[CHGNet 0.3.0+D3(BJ) (machine-learned potential)] TaNb3N4 (Pmm2), -3% uniaxial strain along [010]: atomic volume = 10.7 Å³ per atom
[r²SCAN] rhombohedral MgCdSe2 (R3m), +1% isotropic strain within the (10-10) plane: atomic volume = 27.8 Å³ per atom
[PET-OMat-S (machine-learned potential)] orthorhombic Pd3Li3Al2 (Pmm2): atomic volume = 14.4 Å³ per atom
[r²SCAN] CaCdGe (P-62m): atomic volume = 23.0 Å³ per atom
[PBEsol] tetragonal CaAl2HfO6 (I-42m): atomic volume = 9.7 Å³ per atom
[MACE-MPA-0 (machine-learned potential)] orthorhombic BaZrNi8Sn2 (Cmmm), under uniaxial strain of -0.75% in the [100] direction: atomic volume = 15.8 Å³ per atom
[LDA] orthorhombic ZrO2 (Pnma): atomic volume = 20.5 Å³ per atom; vs experimental value: ZrO2 (P21/c): volume = 11.73 Å³/atom (298 K, diffraction)
[PET-OMat-S (machine-learned potential)] ZnCd3Te4 (P-43m): atomic volume = 34.5 Å³ per atom